Calculated properties

Experimentally, SrHfO3 (Pnma) has a band gap of 6.1 eV (film, spectroscopic ellipsometry). According to B3LYP, cubic SrHfO3 (at 5 GPa) has a calculated minimum direct band gap of 6.001 eV. According to HSE06@PBE, AgLaNCl (space group R3m, No. 160) (+3% biaxial strain in the (0001) plane) has a calculated minimum direct band gap of 3.549 eV. At the GGA-PBEsol level, PbGeSTe (space group Pmm2, No. 25) (on the lattice of PbSnSTe) (remark: doubtful: the gap is so narrow that the bands may be crossed or inverted) shows a calculated minimum direct band gap of 0.169 eV. At the PBE0 level, Ba2SrTi3O9 (space group P4/mmm, No. 123) shows a calculated minimum direct band gap of 4.042 eV. According to HSE06@PBE, Si2CN4 (space group Aea2, No. 41) (+2.4% biaxial strain in the (001) plane, other dimensions held) has a calculated minimum direct band gap of 5.793 eV. At the HSE06@PBE level, NaLiTaNbO6 (space group R3) shows a calculated minimum direct band gap of 5.123 eV. At the GGA-PBEsol level, SnWO5 (space group Cc, No. 9) (-3% uniaxial strain along [010], other dimensions held) shows a calculated minimum direct band gap of 1.642 eV. According to GW (G₀W₀@PBE), BSb (space group F-43m, No. 216) has a calculated minimum direct band gap of 3.021 eV. At the rVV10 level, B2NP (space group Amm2, No. 38) (at 2 GPa) shows a calculated minimum direct band gap of 1.189 eV. Experimentally, unstrained InGaP2 (alloy, F-43m) has a band gap of 1.9 eV (295 K). At the revPBE level, CuAu-ordered InGaP2 (space group P-4m2, No. 115) (+2% biaxial strain in the (001) plane, other dimensions held) shows a calculated minimum direct band gap of 0.632 eV. In experiments on SnO2 (P42/mnm), the band gap is 3.62 eV (300 K). At the PBE0@PBE level, SnO2 (space group P1) shows a calculated minimum direct band gap of 4.779 eV. At the HSE06@PBE level, SnSi3O8 (space group P3, No. 143) (+1.5% biaxial strain in the (0001) plane) shows a calculated minimum direct band gap of 5.300 eV. At the LAK level, Ba4PbSn5O15 (space group P4/mmm, No. 123) (+6.75% shear strain between [100] and [001]) shows a calculated minimum direct band gap of 2.344 eV. At the HSE03 level, an isolated sheet of Bi2GaSbTe6 (on the lattice of Bi2InSbTe6) shows a calculated minimum direct band gap of 1.072 eV. When unstrained FeAsS (P21/c) is measured, the band gap is 0.78 eV. At the HSE06 level, FeAsS (space group P21/c) (+2% biaxial strain in the (100) plane) shows a calculated minimum direct band gap of 1.636 eV. According to GLLB-SC, HfZrCl8 (space group P2, No. 3) (+1.5% biaxial strain in the (001) plane) has a calculated minimum direct band gap of 6.075 eV.